SevenNet-0 (machine-learned potential) run on MoW2Ta in P2/m, no. 10 finished: G_H = 44.15 GPa, Hill Young's modulus E_H = 125.4 GPa, ν_H = 0.420, polycrystalline P-wave velocity = 4.460 km s⁻¹, transverse elastic wave velocity in the polycrystal = 1.655 km s⁻¹, θ_D^el = 219.3 K
r²SCAN+rVV10 run on niobium disulphide in P63/mmc, no. 194 finished: V/N = 19.4 Å³/atom
r²SCAN+rVV10 run on NbTaC2 in R-3m, no. 166 finished: electronic density of states near the Fermi level (within about 0.2 eV) = 0.324 states/eV per atom, average Fermi velocity = 7.876 10⁵ m/s
DFT-LDA run on Ta3Sn3C4Ge2 in P3m1, no. 156 (remark: doubtful: it includes the strain energy of another functional's geometry) finished: ΔE_f = 0.55 eV atom⁻¹
HSE06 hybrid DFT run on ZnCdS2 in P-4m2, no. 115, (001) in-plane biaxial strain of -4.5% finished: calculated energy band gap = 2.07 eV
DFT (PBEsol) run on 2H-copper scandium oxide finished: V/N = 12.6 Å³/atom [experiment: volume 12.78 Å³/atom (11 K, diffraction)]
DFT-LDA run on VZrHfS6 in P3m1, no. 156 finished: largest on-site spin moment = 1.024 μB
GFN1-xTB (tight binding) run on AgBr in F-43m, +1% biaxial strain in the (001) plane finished: calculated energy band gap = 2.59 eV [experiment: unstrained AgBr (Fm-3m): band gap 2.8 eV]
DFT (PBE) run on Ca3V6Cu2Al in C2/m finished: largest on-site spin moment = 1.330 μB
DFT (PBEsol) run on CaAl2HfO6 in P4/mmm (remark: doubtful) finished: orientationally averaged effective hole mass (harmonic average) = 0.790 m_0
DFT (PBEsol) run on ScBN2 in R3m, no. 160, with the lattice vectors of GaBN2 finished: ε(0) = 16.7
PET-MAD-S 1.6 (machine-learned potential) run on MoMg2N2Br in P-6m2, no. 187 finished: lowest optical-branch frequency at the BZ center (negative for an imaginary mode) = -57.43 1/cm
PBE+D3(BJ) run on SbNbSe2Te2 in P-6m2, no. 187 finished: electronic density of states near the Fermi level (within about 0.2 eV) = 0.683 states/eV per atom
DFT (PBEsol) run on Zn3Cd3Mg2O8 in P3m1, no. 156, (11-20)-plane biaxial strain: +2.4%, cell clamped out of plane finished: E_strain = 11.88 meV/atom, average in-plane stress (σ_xx + σ_yy)/2 (tensile > 0) = 5.905 GPa
rev-vdW-DF2 run on MgSnO2 in P4/nmm, no. 129 finished: effective mass of electrons = 0.38 m_0
DFT-LDA run on Pb5S4Se in C2/m finished: V/N = 25.6 Å³/atom